* SrCuCl4 (space group I4/mcm): hybrid DFT (HSE06) largest single-site spin moment (m_max) 0.627 μ_B
* Mg2HgSe3 (space group Cc), (010)-oriented surface, 19.1 Å thick film: DFT-LDA E_vac − E_VBM 6.08 eV
* Cu4Al (space group P21/m), (100)-oriented surface, 8.4 Å thick film: DFT (PBEsol) electron work function 4.32 eV
* Ba2SrV3O9 (space group P-3m1): MACE-MPA-0 (machine-learned potential) largest normal-mode wavenumber at the simulation cell's Brillouin-zone center 520.0 cm^-1
* HgZnS2, (110) film, about 8 Å thick (on the ordered crystal's own axes): DFT (PBEsol) CBM depth below vacuum 4.41 eV
* Nb3TiC2Ge2 (space group P3m1), (11-20)-oriented surface, 4.7 Å thick film: HSE12s near-Fermi-level density of states (DOS, window half-width ≈ 0.2 eV) 0.291 states/eV per atom
* GaAl4P2As3 (space group I-4m2), (100)-oriented surface, 4.0 Å thick film: DFT (r2SCAN) calculated band gap 2.37 eV
* SnGe11 (space group Pm), neutral oxygen in an interstitial position (O_{i}), 24-atom supercell, Sn-rich conditions: hybrid DFT (HSE06) (remark: doubtful: it includes the strain energy of another functional's geometry) formation enthalpy -1.34 eV
* Pb3ZrTi2O9 (space group Pm), substitutional nitrogen on the oxygen site (NO) (site 8 of 9), 5.56% N-doped: DFT (r2SCAN) a 5.814 angstrom, lattice parameter b 4.023 angstrom, length of lattice vector c 8.980 angstrom, average bond length at the dopant site (2 nearest neighbors) 2.118 angstrom, ΔV/V (per-atom volumes) 0.393 %
* Mg5Zn4 (space group I4/mmm), (100)-oriented surface, 8.7 Å thick film: DFT-LDA (remark: doubtful) near-Fermi-level density of states (DOS, window half-width ≈ 0.2 eV) 0.447 states/eV per atom
* K2B4BiPO12 (space group P-1): SevenNet-0 (machine-learned potential) compression modulus 53 GPa
* PdNi5 (space group P-3m1), (10-10) surface, 4.4 Å film: DFT-LDA (remark: doubtful: it includes the strain energy of another functional's geometry) surface energy σ 2.58 J/m²
* Pd2Au3CuSn6 (space group P-3m1), (10-10)-oriented surface, 10.9 Å thick film: r2SCAN+SOC electron work function 4.40 eV
* chalcopyrite cadmium tin diarsenide (space group I-42d), substitutional lithium on the cadmium site (LiCd), 1 of 8 replaced: hybrid DFT (HSE06) calculated largest spacing between adjacent energy levels near the Fermi level 0.437 eV, calculated energy gap between occupied and unoccupied states 0.000 eV [lab value: undoped CdSnAs2 (I-42d): band gap = 0.26 eV]
* TeSeF (space group P-1), freestanding sheet, 2 monolayers: rVV10 mean nearest-neighbour distance 2.431 angstrom, thickness t measured between outermost atomic centres 8.716 angstrom, average interlayer spacing 5.269 angstrom
* Hf6NO (space group R-3), (11-20)-oriented surface, 11.0 Å thick film: r2SCAN+D3(BJ) (remark: doubtful: it includes the strain energy of another functional's geometry) surface energy σ 2.95 J/m²